Simulation summary

Calculations on cubic perovskite CrKF$_{3}$ (at 6 GPa) with SevenNet-0 (machine-learned potential) yield a volume of 13.7 Å³ per atom. Experimentally, CrKF3 (I4/mcm) at ambient pressure has a volume of 14.69 Å³/atom (diffraction).
With GLLB-SC, we obtain for TiSiO$_{4}$ (space group Cmmm, no. 65) (-0.75% biaxial strain in the (001) plane) a computed smallest direct gap of 3.044 eV.
Calculations on Pb$_{2}$SnPr$_{2}$ (space group P4/mbm, no. 127) with PBEsol yield a formation energy of -0.44 eV per atom.
With HSE06@PBE, we obtain for Cd$_{3}$SSe$_{2}$ (space group Cm, no. 8) a computed band gap of 1.38 eV.